La1 N4 Nb1 Sr2 in P-42_1c was studied in HSE06, where its theoretical band gap equals 2.8 eV. Within HSE06, Be1 Ga2 Ge1 P4 in I-42m is found to have a theoretical band gap of 1.8 eV. Lu2Sn2O7 in Imma was studied in G0W0 with spin-orbit coupling, where its theoretical band gap equals 4.4 eV. Within r2SCAN+rVV10, Bi1 Sc1 Se1 in P4/nmm is found to have a theoretical band gap of 0.0 eV. As3 Cu1 Ge1 Si3 in R3m was studied in HSE06, where its theoretical band gap equals 0.0 eV. Within r2SCAN, Au2 Mg1 O4 in C222_1 is found to have a theoretical band gap of 1.5 eV. Bi1 In1 Si2 Te6 in P312 was studied in r2SCAN+rVV10, where its theoretical band gap equals 0.6 eV. As4 Cd1 in P2_1/c was studied in HSE06, where its theoretical band gap equals 0.2 eV. Within r2SCAN, Sc2OS in R3m is found to have a theoretical band gap of 0.2 eV. Cd2 Hf7 O16 in R-3 was studied in HSE06, where its theoretical band gap equals 4.3 eV. Within HSE06, Br2 H1 La1 in R3m is found to have a theoretical band gap of 4.9 eV. Within HSE06, ordered Sn0.375Ge0.5Si0.125 in R3m is found to have a theoretical band gap of 0.0 eV. PbSb2O6-type CaSb2O6 was studied in DD-r2SCANH with spin-orbit coupling, where its theoretical band gap equals 6.4 eV. Experimentally, CaSb2O6 (P-31m) has a band gap of 5.0 eV (powder, optical). Within r2SCAN, Ga2 Ge2 Ir2 Ru1 Zn1 in Pnna is found to have a theoretical band gap of 0.0 eV. Ag2 Cs2 Cu2 Ta1 Te8 V1 in P2_1 was studied in r2SCAN+rVV10, where its theoretical band gap equals 0.8 eV. H4 K2 Pt1 in P4/mmm was studied in GW (G0W0 from r2SCAN), where its theoretical band gap equals 3.3 eV.